[r2SCAN] Pd4As (P-421c): average volume per atom = 15.5 Å^3/atom
[r2SCAN] Na₅Nb₇O₂₄Sr₄ (#146): average volume per atom = 12.8 Å^3/atom
[r2SCAN] GaMg₂Pt (#194): average volume per atom = 17.7 Å^3/atom
[r2SCAN] Nb2BN (Cmcm): average volume per atom = 11.0 Å^3/atom
[r²SCAN+rVV10] KMgGeP2 (C2/m): average volume per atom = 23.6 Å^3/atom
[PBE] K2SbAs2 (C2/m): average volume per atom = 37.1 Å^3/atom
[r2SCAN] BaMg₂O₈P₂ (#14): average volume per atom = 15.0 Å^3/atom
[r²SCAN+rVV10] Br₇CsSb₂ (#139): average volume per atom = 34.4 Å^3/atom
[r²SCAN+rVV10] GaAlF6 (R-3): average volume per atom = 10.7 Å^3/atom
[r2SCAN] scheelite LaNbO₄: average volume per atom = 14.2 Å^3/atom [measured: LaNbO4 (C2/c): volume 13.95 Å³/atom (diffraction)]
[r²SCAN+rVV10] Cu₂TaTi₂ (#139): average volume per atom = 14.8 Å^3/atom
[r2SCAN] LiPd2H2 (P-3m1): average volume per atom = 9.8 Å^3/atom
[r2SCAN] O₄SnW (#15): average volume per atom = 14.9 Å^3/atom [measured: O4SnW (Pnna): volume 13.65 Å³/atom (diffraction)]
[r²SCAN+rVV10] LaNaS₂ (#166): average volume per atom = 25.1 Å^3/atom
[r2SCAN] GaNOZn (#156): average volume per atom = 11.6 Å^3/atom
[BEEF-vdW] AuGeSc (#187): average volume per atom = 19.3 Å^3/atom [measured: AuGeSc (P63mc): volume 18.34 Å³/atom (diffraction)]
[r2SCAN] Ca₂LiO₄Y (#42): average volume per atom = 13.2 Å^3/atom
[rev-vdW-DF2] Br₂I₄Pb₃ (#166): average volume per atom = 40.1 Å^3/atom
[r2SCAN] TaV3H4 (C2/m): average volume per atom = 8.5 Å^3/atom
[PBE] Ca₂Cu₂I (#187): average volume per atom = 26.4 Å^3/atom
[HSE06] O₅Pb₂Se (#12): average volume per atom = 17.1 Å^3/atom
[r2SCAN] NaLi2TaS4 (I-42m): average volume per atom = 23.4 Å^3/atom
[r²SCAN+rVV10] Li3AuTe2 (R-3c): average volume per atom = 23.7 Å^3/atom
[r2SCAN] AgAlMgO₃ (#160): average volume per atom = 10.8 Å^3/atom
[r²SCAN+rVV10] CCl₂Lu₂ (#156): average volume per atom = 20.0 Å^3/atom
[r2SCAN] O₂SeTm₂ (#164): average volume per atom = 16.4 Å^3/atom
[r²SCAN+rVV10] AuNa₃O (#221): average volume per atom = 18.4 Å^3/atom
[r2SCAN] Ca₂NNa (#63): average volume per atom = 27.1 Å^3/atom
[r2SCAN] Hf₃N₂S (#166): average volume per atom = 13.4 Å^3/atom
[r²SCAN+rVV10] BiClTe (#11): average volume per atom = 33.8 Å^3/atom
[r2SCAN] O₄RbTlW (#15): average volume per atom = 20.3 Å^3/atom
[r²SCAN+rVV10] F₅LiSi (#15): average volume per atom = 10.4 Å^3/atom